Computed values

Crystal & Symmetry & Case & experiment & Functional & V/N [A^3/atom] \\
\hline
TaFePtPd & I-4m2 & -1% biaxial strain in the (001) plane & - & HSEsol & 14 \\
FeCo$_{4}$Pd & P2/m, No. 10 & - & - & N12 & 11 \\
V2H & I41/amd & - & - & PET-MAD-S 1.6 (machine-learned potential) & 10 \\
TiW$_{5}$Al$_{2}$C$_{4}$ & P3m1, No. 156 & - & - & r2SCAN meta-GGA & 12 \\
La$_{4}$Ag$_{3}$Zn & P4/mmm, No. 123 & at a pressure of 2 GPa & - & HSE06 hybrid DFT & 27 \\
NiRh$_{3}$Zr$_{8}$ & P422, No. 89 & - & - & SevenNet-l3i5 (machine-learned potential) & 20 \\
ordered Hf$_{0.25}$Zr$_{0.75}$VGe & I4mm, No. 107 & - & - & rev-vdW-DF2 & 17 \\
Ga6P2AsSb3 & P3m1 & - & - & HISS+SOC & 24 \\
ordered MgS$_{0.5}$Se$_{0.5}$ & P$\bar{4}$m2, No. 115 & - & - & PET-OMat-S (machine-learned potential) & 25 \\
Sc2Co5NiB4 & Cmmm & - & - & HSE06 hybrid DFT & 10 \\
W3Zn2CdMg6 & Fmmm & - & - & HSE06 hybrid DFT & 17 \\
Rh$_{2}$Cu$_{3}$ & R$\bar{3}$m, No. 166 & - & - & HSE06 hybrid DFT & 13 \\
chalcopyrite CuGaS$_{2}$ & - & (001) plane strained biaxially by -1.5% & unstrained CuGaS2 (I-42d): volume 18.72 Å³/atom (diffraction) & MS-PBEl & 19 \\
ordered Ga$_{0.4}$Al$_{0.6}$As$_{0.6}$Sb$_{0.4}$ & Imm2, No. 44 & (001) plane strained biaxially by -1.5% & - & DFT (PBEsol) & 25 \\
ordered Cs$_{1.5}$Rb$_{0.5}$AuAs & Pm, No. 6 & - & - & PBEsol+D3(BJ) & 31 \\
TiAgZnIn & P4mm, No. 99 & - & - & r2SCAN meta-GGA & 17 \\